[PBE] Cs4TiGeCl12 in R-3m, at 4 GPa: effective mass of electrons = 1.21 m₀
[PBEsol] Sc2AsPO8 in I-4m2, no. 119, ε_biax = +0.75% in the (001) plane (remark: doubtful): effective mass of electrons = 0.90 m₀
[PBEsol] NbSiC2 in P3m1, no. 156: mass density = 4.976 g/cc, mean nearest-neighbour distance = 1.956 Å, lattice constant a = 3.194 Å, c = 21.90 Å, mean distance d_avg of the 4 nearest atoms from the Nb site = 2.063 Å
[vdW-DF-C09] Nb3Si in Pm-3m, no. 221: volume per atom = 16.5 Å3/atom; vs experiment: volume 18.79 Å³/atom (diffraction)
[MACE-MPA-0 (machine-learned potential)] BiPbMnSr in I4/mmm, no. 139 (remark: not the ground state): ΔHf = -0.17 eV per atom
[CHGNet 0.3.0 (machine-learned potential)] Sr2WReO6 in Fm-3m: volume per atom = 13.6 Å3/atom
[r2SCAN] Sn2Na in I4/mmm, no. 139, lattice parameters set to NaIn2 values: near-Fermi-level density of states (DOS, window half-width ≈ 0.2 eV) = 0.469 states/eV per atom, average Fermi velocity = 9.473 10⁵ m/s
[PBE] GaIn3O6 in R3, no. 146, ε_biax = -2% in the (0001) plane (remark: doubtful): strain energy = 10.64 meV/atom
[WC] HfTi2CN2 in P3m1, no. 156: near-Fermi-level density of states (DOS, window half-width ≈ 0.2 eV) = 0.356 states/eV per atom
[optB88-vdW] ZrHfSe4 in P2_1/c, no. 14 (remark: doubtful: it includes the strain energy of another functional's geometry): E − E(R-3m) = -210.8 meV/atom
[PBE] Ga2NP in P-4m2, no. 115, -3.6% [100] uniaxial strain, lateral dimensions fixed: strain energy = 14.46 meV/atom, uniaxial stress (tension positive) = -8.350 GPa
[BLYP] W2MoSi6 in C2/m, +2.4% uniaxial strain along [001]: computed Eg = 0.00 eV